First-principles data

Sc4SbS3 [P63/mmc] was studied in DFT-r2SCAN, where its ρ_calc equals 4.26 g/cm³, its formation energy ΔE_cp relative to the most competing phases equals 38 meV per atom, its atomisation energy per atom equals 5.26 eV per atom and its density of states at the Fermi energy equals 0.55 per eV per atom.
Within DD-r2SCANH with spin-orbit coupling, Sr2ZnO3 [C2/c, no. 15] is found to have an excess of the smallest direct bandgap over the fundamental bandgap at the DD-r2SCANH level of 0.00 eV.
Within r2SCAN+rVV10, TlSn4Se8 [R-3m] is found to have a V/N of 30.4 Å^3/atom.
Within r2SCAN+rVV10, orthorhombic GeS2 [Fdd2, no. 43] is found to have a modulus of rigidity (G) of 15 GPa and an elastic modulus of 36 GPa. Measurements on GeS2 (amorphous) find a shear modulus of 8.9 GPa and a Young's modulus of 20 GPa.
GeSiO4 [P3121] (temperature: 600, bands: hse06, carriers: electrons, doping: 19) was studied in AMSET without the carriers' screening of phonons (r2SCAN's bands fitted to HSE06's, with spin-orbit coupling), where its thermoelectric power from AMSET for 10¹⁹ electrons/cm³ at 600 K equals -264 μV/K, its AMSET power factor at 600 K and optimal electron doping equals 2.0 μW/(cm K²), its AMSET-calculated best-axis power factor (PF) at 600 K, maximized over electron concentration equals 2.1 μW/(cm K²), its AMSET n-type PF_best/PF_worst at 600 K and the optimal doping for the best axis equals 1.1 and its maximum figure of merit zT under electron doping at 600 K using an assumed lattice thermal conductivity equals 0.10.
PbCu2SiS4 [P3221] was studied in DFT-r2SCAN, where its V/N equals 20.0 Å^3/atom.
Cu2CdSiSe3S [Cm, no. 8] was studied in perturbation theory (r2SCAN), where its high-frequency dielectric constant ε_∞ used in the AMSET calculation equals 8.0.
A (10-13) slab of ScHf2N3 [P-3m1, no. 164] was studied in r2SCAN+rVV10, where its vacuum work function equals 2.76 eV.
A (111) slab of Mn3Au11 [C2/m, no. 12] was studied in DFT-r2SCAN, where its vacuum work function equals 4.30 eV.
Within DFT-HSE06, Ag2PbS3 [P2_1/c, no. 14] is found to have a computed band gap of 0.43 eV.
Within r2SCAN+U, BaLa2Cu2O6 [I4/mmm, no. 139] is found to have a net magnetization of 0.00 Bohr magnetons per atom.
Within r2SCAN+rVV10, a (170) slab of CaPtIn2 [Cmcm, no. 63] is found to have a specific surface energy of 1.07 J m⁻².
columbite-(Mn) (MnNb2O6) was studied in r2SCAN+U, where its V/N equals 11.8 Å^3/atom. When it is measured, the volume is 11.73 Å³/atom (diffraction).
Within DFT-HSE06, LaCrSe3 [Pnma, no. 62] is found to have a computed smallest direct gap of 0.60 eV.
Within perturbation theory (r2SCAN), tetradymite-type Bi2TeSe2 is found to have a high-frequency dielectric constant ε_∞ used in the AMSET calculation of 18.8.
Zn2GeO4 [Pnma] was studied in DFT-HSE06, where its computed smallest direct gap equals 4.03 eV, its ρ_calc equals 4.74 g/cm³ and its formation energy ΔE_cp relative to the most competing phases equals 28 meV per atom. Experiment gives Zn2GeO4 (R-3) a band gap of 4.68 eV. Experiment gives Zn2GeO4 (hexagonal, R-3) a density of 4.82 g/cm³.
VCo2Ni [R-3m] was studied in DFT-PBEsol, where its modulus of rigidity (G) equals 136 GPa and its elastic modulus equals 345 GPa.
Zr4Al5 [I4/mmm] was studied in DFT-r2SCAN, where its spread of the SC gap Δ(k) over the FS (r2SCAN, incl. any SOC correction) equals 47 %, its London penetration depth λ_L in the clean limit equals 73 nm, its clean-limit coherence length (r2SCAN, with any SOC correction) equals 257 nm, its λ⟨ω²⟩ (r2SCAN, with any SOC correction) equals 240 meV² and its r2SCAN logarithmically averaged phonon energy ħω_log, with the spin-orbit coupling correction if any equals 18.5 meV.
Within r2SCAN, quasi-harmonic to first order, LaHf3N4 [P6_3/mmc, no. 194] is found to have a mean linear thermal expansion coefficient at 300 K from r2SCAN of 7.0 ppm/K, an average linear thermal expansion coefficient from 300 to 1000 K calculated with r2SCAN of 7.96 ppm/K, an average Grüneisen parameter at 300 K (r2SCAN) of 1.68 and a constant-volume thermal pressure coefficient at 300 K from the r2SCAN functional of 4.42 MPa/K.
Within the Boltzmann equation for a metal (on r2SCAN's electron-phonon coupling, with PBEsol's spin-orbit correction), ScHf4N5 [I4/m, no. 87] is found to have a r2SCAN electron mean free path at 300 K, including any spin-orbit correction of 6.0 nm, a resistivity due to phonon scattering at 300 K, calculated with the r2SCAN functional and any correction for spin-orbit interaction of 14.64 micro-ohm cm, a ρ(300 K) for 8 nm × 8 nm wire (r2SCAN, SOC-corrected where applicable) of 20.1 micro-ohm cm, a τ_Drude(300 K) of 5.56 fs, a maximum-to-minimum directional resistivity ratio from r2SCAN with any spin-orbit coupling correction of 1.13 and a minimum over directions of the phonon-limited resistivity ρ at 300 K (r2SCAN, with SOC correction if any) of 13.53 micro-ohm cm.
TmRhGe [Pnma, no. 62] was studied in DFT-r2SCAN, where its lowest Grüneisen coefficient of Brillouin-zone-centre vibrations with frequencies exceeding 50 cm⁻¹ equals 1.00, its Gruneisen parameter of the highest-frequency Gamma-point phonon equals 1.81, its pressure coefficient of the highest zone-center phonon frequency equals 3.14 cm⁻¹ per GPa, its highest Γ-point phonon frequency without LO–TO splitting equals 235 1/cm, its Raman pressure coefficient ∂ω/∂p (highest-frequency Raman line) equals 3.14 cm⁻¹ per GPa and its bulk modulus under hydrostatic pressure equals 135 GPa.
Within DFT-r2SCAN, a (010) slab of BiSc3Te2 [Immm, no. 71] is found to have a specific surface energy of 0.39 J m⁻².
Within r2SCAN+rVV10, Cd2GeS4 [I-42m] is found to have a net magnetization of 0.00 Bohr magnetons per atom.
BaZn2O3 [Immm] was studied in DFT-r2SCAN, where its κ_lat along the a axis at 300 K from the phonon Boltzmann equation in r2SCAN equals 4.30 W/mK, its phonon thermal conductivity along b at 300 K from r²SCAN Boltzmann transport calculations equals 3.98 W/mK, its c-axis lattice thermal conductivity at 300 K from the Boltzmann transport equation with r2SCAN equals 3.90 W/mK, its phonon mean-free-path at a normalised accumulated thermal conductivity of 0.5 at 300 K (Peierls–Boltzmann equation, r²SCAN) equals 18.7 nm, its isotropic average of the lattice thermal conductivity tensor at 300 K without isotopic disorder (phonon Boltzmann equation, r2SCAN meta-GGA) equals 4.08 W/mK and its relative weight of four-phonon processes in the scattering of heat-conducting phonons at 300 K (r2SCAN Boltzmann transport) equals 8.2 %.
Within Boltzmann equation in r2SCAN+U, Cr2O(PO4) [C2/c] is found to have an off-diagonal share of the phonon thermal conductivity at 300 K in an r2SCAN+U BTE calculation of 7.05 % and a mean fractional linewidth ⟨Γ/ω⟩ at T = 300 K from the r2SCAN+U phonon Boltzmann equation of 1.84 %.
Within DFT-r2SCAN, SrCa3O4 [C2/m, no. 12] is found to have a net magnetization of 0.00 Bohr magnetons per atom.
SnSe2 [R-3m, no. 166] was studied in r2SCAN+rVV10, where its compression modulus equals 31 GPa.
Within DD-RSH-CAM with spin-orbit coupling, HfO2 [P-3m1] is found to have a computed difference between the lowest direct and fundamental band gaps (E_dir − E_g) in DD-RSH-CAM of 0.34 eV.
Within DFT-r2SCAN, Sc2PtGe [Fm-3m] is found to have a V/N of 18.4 Å^3/atom.
La3B2N4 [Immm, no. 71] was studied in optB86b-vdW, where its ΔE_f equals -1.49 eV per atom.
Ta8Mo [I4/mmm] was studied in DFT-r2SCAN, where its computed band gap equals 0.00 eV.
KFe2As2 [I4/mmm, no. 139] was studied in r2SCAN+DMFT at 600 K with no U on the anions and a fixed double counting (remark: as a metal, which may be false), where its light transmittance τ_v (metal film, thickness 10 nm, DMFT) equals 45 %, its paramagnetic gap from the DMFT optics calculation equals 0.0 eV, its ratio of DMFT to DFT optical spectral weight up to 0.5 eV equals 74 %, its absorption coefficient at a wavelength of 5000 nm from dynamical mean-field theory equals 16.5 per μm, its reflectivity at 5000 nm (DMFT) equals 70 % and its flat-surface solar absorptivity calculated by DMFT equals 57 %. Experimentally, KFe2As2 (I4/mmm) has a band gap of 0 eV (a metal, no gap).